{"compound": "TiNi4Au", "space_group": "F-43m", "method": "DFT-LDA", "E_f [eV per atom]": -0.37}
{"compound": "Y2PdSi", "space_group": "Amm2", "method": "hybrid DFT (HSE06)", "calculated electronic band gap [eV]": 0.00}
{"compound": "CaLiSn", "space_group": "I4/mmm", "method": "OFR2", "E_f [eV per atom]": -0.50}
{"compound": "FeGe2", "space_group": "I4/mcm", "system": "-1.6% uniaxial strain along [001]", "method": "DFT (r2SCAN)", "lowest q = 0 optical phonon frequency ν_opt (minus sign if imaginary) [cm⁻¹]": 137.1}
{"compound": "ZnSnP2 (zinc tin phosphide)", "space_group": "P-4m2", "system": "biaxially strained by +2% in the (001) plane", "method": "MACE-MPA-0 (machine-learned potential)", "strain energy [meV atom⁻¹]": 5.731, "mean in-plane stress σ∥ (positive = tensile) [GPa]": 1.925}
{"compound": "LiCaTeI", "space_group": "R3m", "method": "DFT (PBEsol)", "cell volume per atom [Å^3/atom]": 38.6}
{"compound": "CdHg3Te4", "space_group": "I-42m", "method": "hybrid DFT (HSE06)", "calculated lowest direct band-gap energy E_dir [eV]": 0.297}
{"compound": "Cu3Ir4Sn2", "space_group": "P-3m1", "method": "r2SCAN+SOC", "cell volume per atom [Å^3/atom]": 14.7}
{"compound": "Cd6S5Se", "space_group": "P3m1", "method": "PET-MAD-S 1.6 (machine-learned potential)", "E_f [eV per atom]": -0.81}
{"compound": "omega-Nb", "space_group": "P6/mmm", "method": "revTPSS", "cell volume per atom [Å^3/atom]": 18.3, "observed": "Nb (Im-3m): volume 18.07 Å³/atom (diffraction)"}
{"compound": "MnPt3O6", "space_group": "Cmmm", "method": "mBEEF", "remark": "not the ground state", "highest spin magnetic moment among all atomic sites [Bohr magnetons]": 4.548}
{"compound": "MgAl2SnO6", "space_group": "R3", "system": "biaxially strained by +1% in the (0001) plane", "method": "DFT (r2SCAN)", "static dielectric constant κ": 11.0}
{"compound": "rhombohedral antimony", "method": "DFT (r2SCAN)", "cell volume per atom [Å^3/atom]": 31.6, "observed": "volume 29.96 Å³/atom (4 K, diffraction)"}
{"compound": "HP3-silicon disulfide", "system": "biaxially strained by -0.8% in the (110) plane", "method": "DFT (r2SCAN)", "lowest q = 0 optical phonon frequency ν_opt (minus sign if imaginary) [cm⁻¹]": 125.2, "mean κ_lat (T = 300 K) [W/m·K]": 14.72, "κph(300 K) perpendicular to the c axis [W/m·K]": 13.29, "c-axis component of the lattice thermal conductivity tensor at 300 K [W/m·K]": 17.59, "average κL at 300 K (isotopically pure) [W/m·K]": 15.00}
{"compound": "Ba2InPO6", "space_group": "Fm-3m", "system": "biaxially strained by +2.25% in the (001) plane", "method": "DFT-LDA", "remark": "without LO-TO splitting", "ω_max(Γ) [cm⁻¹]": 737}
{"compound": "Li2SnO3 (lithium stannate)", "space_group": "Cmmm", "system": "+2.4% strain along [100], no Poisson relaxation", "method": "rigid-ion Morse (force field)", "strain energy [meV atom⁻¹]": 6.208, "uniaxial stress (tension positive) [GPa]": 7.516}
{"compound": "ScI3 (scandium iodide)", "space_group": "R-3", "system": "biaxially strained by +1.5% in the (0001) plane", "method": "PET-OMat-S+D3(BJ) (machine-learned potential)", "cell volume per atom [Å^3/atom]": 38.0}
{"compound": "Ca3STe2", "space_group": "I4/mmm", "method": "DFT (PBEsol)", "Debye temperature derived from elastic moduli [K]": 291.9}
{"compound": "Ta3V3CN2", "space_group": "P3m1", "method": "DFT (r2SCAN)", "phonon contribution to the basal-plane electrical resistivity at 300 K [micro-ohm cm]": 31.04, "c-axis electron-phonon resistivity at 300 K [micro-ohm cm]": 26.48, "λe-ph": 0.475, "electron mean free path at 300 K [nm]": 4.512}
{"compound": "ZrTeH2", "space_group": "R3m", "method": "DFT (PBEsol)", "E_f [eV per atom]": -0.68}
{"compound": "BaMn2SbAs", "space_group": "I4mm", "method": "hybrid DFT (HSE06)", "remark": "not the ground state; doubtful: it relaxed to a cell whose proportions differ from the given one's by over 8%", "vt (polycrystal) [km s⁻¹]": 1.843, "Debye temperature derived from elastic moduli [K]": 203.3}
{"compound": "NaRb2TlI6", "space_group": "R-3", "method": "r2SCAN+rVV10", "cell volume per atom [Å^3/atom]": 42.1}
{"compound": "SrNiSO6", "space_group": "P312", "method": "hybrid DFT (HSE06)", "elastic stiffness c33 [GPa]": 186.4, "elastic stiffness c44 [GPa]": 50.51, "ν (Hill average)": 0.279, "longitudinal sound speed in the polycrystalline material [km s⁻¹]": 7.161, "vt (polycrystal) [km s⁻¹]": 3.964, "Debye temperature derived from elastic moduli [K]": 585.9}
{"compound": "Hg2BC2", "space_group": "I4/mmm", "method": "DFT (PBEsol)", "D_calc [g/cm3]": 10.74, "mean distance to the closest neighbouring atom [Å]": 1.839, "cell parameter a [Å]": 3.392, "length of lattice vector c [Å]": 11.71, "average nearest-neighbor distance at the 5-coordinate Hg site [Å]": 2.465}